PBE0 predicts that ferroelectric LiNbO3 in R3c has a shear modulus (isotropic average) of 65.9 GPa, an E_iso of 166 GPa, an isotropic Poisson's ratio of 0.261, a second-order elastic constant C11 of 207 GPa, a second-order elastic constant C12 of 61.0 GPa and a second-order elastic constant C13 of 66.4 GPa. Experimentally, it has a shear modulus of 66.2 GPa (trigonal, single crystal, 293 K, Hill average of single-crystal constants, adiabatic, resonance), a Young's modulus of 170 GPa, a Poisson's ratio of 0.25, a C11 of 203 GPa (trigonal, 298 K), a C12 of 53 GPa (trigonal, single crystal, 298 K) and a C13 of 75 GPa (single crystal).

optB88-vdW predicts that cubic gold (Au) in No. 225 has a shear modulus (isotropic average) of 16.6 GPa, an E_iso of 47.9 GPa, an isotropic Poisson's ratio of 0.444, a second-order elastic constant C11 of 154 GPa, a second-order elastic constant C12 of 136 GPa and a second-order elastic constant C13 of 136 GPa. In the lab, it shows a shear modulus of 27 GPa (fcc), a Young's modulus of 79 GPa (annealed), a Poisson's ratio of 0.42 (fcc, as drawn), a C11 of 186 GPa (fcc) and a C12 of 157 GPa (single crystal, 298 K, adiabatic).

vdW-DF-cx gives cubic calcium hexaboride (CaB6) in No. 221 a shear modulus (isotropic average) of 82.3 GPa, an E_iso of 209 GPa, an isotropic Poisson's ratio of 0.268, a second-order elastic constant C11 of 435 GPa, a second-order elastic constant C12 of 7.9 GPa and a second-order elastic constant C13 of 7.9 GPa. In experiments on CaB6 (Pm-3m), the Young's modulus is 451 GPa (CaB6 type).

r2SCANh predicts that hexagonal titanium silicon carbide (Ti3SiC2) in No. 194 has a shear modulus (isotropic average) of 155 GPa, an E_iso of 371 GPa, an isotropic Poisson's ratio of 0.193, a second-order elastic constant C11 of 398 GPa, a second-order elastic constant C12 of 95.4 GPa and a second-order elastic constant C13 of 108 GPa. Experiment gives Ti3SiC2 (P63/mmc) a shear modulus of 139 GPa, a Young's modulus of 343 GPa (300 K, resonant ultrasound spectroscopy) and a Poisson's ratio of 0.2 (polycrystal).